Calculated properties

Calculations on tetragonal Te2MoO9 (space group P4/mmm) (at 7.5 GPa) with PBE yield a volume per atom of 13.4 Å^3/atom.

Calculations on orthorhombic Ru-Rh compound Ru2Rh (space group Cmcm) (-1.6% uniaxial strain along [100]) with PET-OMat-S (machine-learned potential) yield a volume per atom of 13.7 Å^3/atom.

With PBEsol, we obtain for zinc-blende InP (space group F-43m) a volume per atom of 25.3 Å^3/atom. In experiments on InP (F-43m), the volume is 25.27 Å³/atom (diffraction).

Calculations on La2CoSnO6 (space group Fm-3m) (at 10 GPa) with PBE yield a volume per atom of 12.0 Å^3/atom.